Q: What does DFT-r2SCAN give for MnMgTe₂ (space group P4̄m2, #115) (-1.2% strain applied along the [001] axis)?
A: The largest atomic spin magnetic moment is 4.358 μB.

Q: What does DFT-PBE give for SnZrSr₂O₆ (space group P4/mmm, #123) (remark: doubtful)?
A: The m_h* (harmonic average over directions) is 1.195 m0.

Task: estimate the DFT-PBEsol result for Ti₃C₂ MXene (space group P6₃/mmc, #194) (under an applied pressure of 6 GPa).
Answer: (V − V_0)/V_0 -3.643 %

Q: What does DFT (LDA) give for WSnO₅ (space group I4mm, #107)?
A: The electron band mass is 1.38 m0.

Task: estimate the rev-vdW-DF2 result for trigonal tellurium (space group P3₂21, #154).
Answer: V/N 34.5 Å^3/atom
In the lab, it shows a volume of 33.94 Å³/atom (diffraction).

Q: What does PBE+D3(BJ) give for LiF2H (space group R-3m) (-1% biaxial strain in the (0001) plane)?
A: The V/N is 8.4 Å^3/atom.

Task: estimate the LAK result for FeCaCO₂ (space group P4/mmm, #123).
Answer: electronic density of states near the Fermi level (within about 0.2 eV) 0.187 states/eV per atom, spin polarisation in the vicinity of the Fermi level 38.22 % and largest atomic spin magnetic moment 3.039 μB

Task: estimate the DFT-PBEsol result for W₃NbO₈ (space group P2/m, #10).
Answer: V/N 11.2 Å^3/atom

Q: What does rVV10 give for SnGeSeTe (space group R3m, #160)?
A: The a-axis lattice constant is 4.287 Å, the unit-cell edge length c is 22.07 Å, the density is 5.643 g/cc and the mean nearest-neighbour distance is 2.892 Å.

Task: estimate the MACE-MPA-0 (machine-learned potential) result for VMnP₂ (space group P3̄m1, #164).
Answer: lowest zone-center optical phonon frequency (negative if imaginary) 228.1 cm⁻¹

Task: estimate the DFT-HSE06 result for AlGa₂ScN₄ (space group P4̄2m, #111) (under an applied pressure of 16 GPa).
Answer: computed energy band gap 4.39 eV

Q: What does DFT-PBE give for ordered W₀.₅Mo₀.₅ (space group Cmmm, #65) (-1.6% strain applied along the [001] axis)?
A: The electronic density of states near the Fermi level (within about 0.2 eV) is 0.541 states/eV per atom, the avg. Fermi velocity v_F is 7.597 10⁵ m/s, the strain energy per atom is 4.319 meV per atom and the uniaxial normal stress (compression negative) is -5.545 GPa.

Q: What does DFT-PBE give for ZnCd₂MgTe₄ (space group Cm, #8) (+0.5% strain applied along the [001] axis)?
A: The m_h* (harmonic average over directions) is 0.211 m0, the strain energy per atom is 0.082 meV per atom and the uniaxial normal stress (compression negative) is 0.205 GPa.

Q: What does PET-OMat-S (machine-learned potential) give for ordered Hg₀.₂Mg₀.₈Te (space group I4̄, #82)?
A: The polycrystalline shear modulus in the Voigt-Reuss-Hill approximation is 10.30 GPa, the aggregate Young's modulus Y (VRH) is 28.00 GPa, the C11 is 44.37 GPa, the C12 is 25.81 GPa, the C13 is 29.17 GPa and the C33 is 41.25 GPa.

Q: What does DFT-PBE give for CrMg₂SO₈ (space group Amm2, #38) (remark: doubtful)?
A: The m_h* (harmonic average over directions) is 1.986 m0.

Q: What does DFT (LDA) give for TiW₂ZrSi₄ (space group Pmm2, #25) (under an applied pressure of 16 GPa)?
A: The electronic density of states near the Fermi level (within about 0.2 eV) is 0.364 states/eV per atom.

Q: What does rev-vdW-DF2 give for Ge₂SbGaTe₅ (space group P3m1, #156) (+1.2% biaxial strain parallel to (0001))?
A: The strain perpendicular to the (0001) plane is -1.400 %.

Task: estimate the DFT-PBE result for ScZnTlC2 (space group P-4m2) (at 5 GPa).
Answer: (V − V_0)/V_0 -7.603 %

Q: What does PET-OMat-S (machine-learned potential) give for LaBa₂SbO₆ (space group R3̄, #148) (+1% biaxial strain parallel to (0001))?
A: The lowest zone-center optical phonon frequency (negative if imaginary) is 50.08 cm⁻¹.

Task: estimate the DFT (LDA) result for Zn₃CuO₄ (space group P3m1, #156) (at the lattice parameters of CdZn₃O₄).
Answer: electronic density of states near the Fermi level (within about 0.2 eV) 0.468 states/eV per atom and largest atomic spin magnetic moment 0.001 μB

Task: estimate the DFT-r2SCAN result for K2NaFeF6 (space group Fm-3m).
Answer: total magnetic moment per atom 0.50 μB per atom

Q: What does MACE-MPA-0 (machine-learned potential) give for ordered HgS₀.₅Se₀.₅ (space group P3m1, #156) (+2.4% biaxial strain parallel to (0001))?
A: The V/N is 29.9 Å^3/atom.

Task: estimate the HSE06@PBE result for a sheet of MoSSe.
Answer: computed energy band gap 2.27 eV

Q: What does SCAN give for ReW (space group Pm3̄m, #221) (under an applied pressure of 16 GPa)?
A: The electronic density of states near the Fermi level (within about 0.2 eV) is 0.735 states/eV per atom.

Q: What does DFT-r2SCAN give for B2 AuMn (space group Pm-3m) (remark: not the ground state)?
A: The C12 is 114.5 GPa, the C44 is 66.75 GPa, the largest atomic spin magnetic moment is 4.208 μB, the VRH Poisson's ratio is 0.374, the speed of sound (longitudinal, polycrystalline) is 3.630 km/s and the speed of sound (shear waves, polycrystal) is 1.626 km/s.
In the lab, AuMn (phase not stated) shows an ordered moment of 4.6 μB (for Mn, neutron diffraction).

Q: What does PET-OMAD-S (machine-learned potential) give for gamma-cuprous bromide (space group F4̄3m, #216) (+2% strain applied along the [111] axis)?
A: The strain energy per atom is 1.186 meV per atom and the uniaxial normal stress (compression negative) is 0.874 GPa.

Q: What does DFT-r2SCAN give for CuInGeSe4 (space group I-4)?
A: The a-axis lattice constant is 5.803 Å, the unit-cell edge length c is 10.70 Å, the density is 5.224 g/cc, the mean nearest-neighbour distance is 2.423 Å, the minimum distance from Se to its nearest neighbors is 2.386 Å and the maximum distance from Se to its first-shell neighbors is 2.615 Å.

Task: estimate the DFT-PBE result for In₃PAsSb (space group Cm, #8).
Answer: V/N 30.6 Å^3/atom

Q: What does DFT-PBEsol give for B1 indium(III) nitride?
A: The V/N is 12.6 Å^3/atom.
When InN (P63mc) is measured, the volume is 15.39 Å³/atom (diffraction).

Task: estimate the GFN1-xTB (tight binding) result for ordered Ge₀.₂Si₀.₈C (space group I4̄, #82) (-2% strain applied along the [110] axis).
Answer: m_h* (harmonic average over directions) 0.731 m0, strain energy per atom 4.243 meV per atom and uniaxial normal stress (compression negative) -5.900 GPa

Task: estimate the rigid-ion Morse (force field) result for Al₄Cu₃LiO₈ (space group C2, #5) (-0.5% biaxial strain parallel to (010)).
Answer: V/N 9.6 Å^3/atom

Task: estimate the DFT-HSE06 result for 6H-SiC (space group P63mc).
Answer: computed energy band gap 2.93 eV
Experimentally, it has a band gap of 2.86 eV (α (mainly 6H), 298 K).